Calculations on Ba4N2FI (space group R-3m) with HSE06 hybrid DFT yield an effective mass of electrons of 0.60 m0.
Calculations on WPt2Cu (space group Cmmm) with DFT (PBEsol) yield an atomic volume of 14.2 Å³/atom.
Experiment gives unstrained BaPdGe3 (I4mm) a = 4.551 Å (single crystal, single-crystal X-ray diffraction). With r2SCAN meta-GGA, we obtain for BaPdGe3 (space group I4mm) (uniaxial strain ε = -3% along [110]) a unit cell dimension a of 4.539 Å, a c of 10.47 Å, a density ρ of 7.111 g cm⁻³, a ⟨dNN⟩ of 2.711 Å, a shortest center-to-vertex distance in the Ge coordination polyhedron of 2.534 Å and a maximum distance from Ge to its first-shell neighbors of 2.714 Å.
With DFT-LDA, we obtain for In2Al2NSb3 (space group P3m1) a DOS within ~0.2 eV of EF of 0.155 states/eV per atom.
With PET-OMAD-S (machine-learned potential), we obtain for BaSn2Te3 (space group P-3m1) an enthalpy of formation of -0.73 eV atom⁻¹.
Experimentally, KTaO3 (Pm-3m) has a band gap of 3.5 eV (perovskite, approximate). With DSH, we obtain for KTaO3 (potassium tantalate) (space group Pm-3m) (initial space group P4mm) a calculated bandgap energy of 4.38 eV.
With HSE06 hybrid DFT, we obtain for La2B (space group R-3m) an atomic volume of 31.6 Å³/atom.
With r2SCAN+SOC, we obtain for Ta2Nb2CN (space group P3m1) (-2% equibiaxial strain in (11-20)) a DOS within ~0.2 eV of EF of 0.356 states/eV per atom, a ΔE vs. the undeformed cell of 18.36 meV/atom and a ⟨σ∥⟩ (tension positive) of -11.15 GPa.
Calculations on ordered InAs0.8Sb0.2 (space group I-4m2) (uniaxial strain ε = +1.6% along [001]) with r2SCAN meta-GGA yield a wavenumber of the lowest-lying optical phonon at the Brillouin zone centre (negative if imaginary) of 37.83 1/cm.
Calculations on BaScAgS2Se (space group Cmcm) (at 2 GPa) with r2SCAN meta-GGA yield an atomic volume of 23.2 Å³/atom.
Calculations on Cr4Ru (space group I4/m) (+2% biaxial strain in the (001) plane, other dimensions held) with HSE06 hybrid DFT yield a DOS within ~0.2 eV of EF of 0.763 states/eV per atom, a ΔE vs. the undeformed cell of 19.88 meV/atom and a ⟨σ∥⟩ (tension positive) of 12.74 GPa.
As measured, C (P63/mmc) has a volume of 8.82 Å³/atom (diffraction). With r2SCAN+rVV10, we obtain for graphite (C) (space group P63/mmc) an atomic volume of 8.7 Å³/atom.
Calculations on Cu2Co2PtNi (space group P4/mmm) with DFT (PBEsol) yield a wavenumber of the lowest-lying optical phonon at the Brillouin zone centre (negative if imaginary) of 88.59 1/cm.
Calculations on Au2Al2Se3S (space group Pm) with PBEsol+D3(BJ) (remark: doubtful: it relaxed to a cell whose proportions differ from the given one's by over 8%) yield a calculated smallest direct gap of 1.415 eV.
With DFT (PBEsol), we obtain for ScNb2Mo (space group Immm) an intrinsic resistivity at 300 K of 39.3 micro-ohm cm.
With HSE06 hybrid DFT, we obtain for Hg2SnGeAs3P (space group P1) an enthalpy of formation of -0.04 eV atom⁻¹.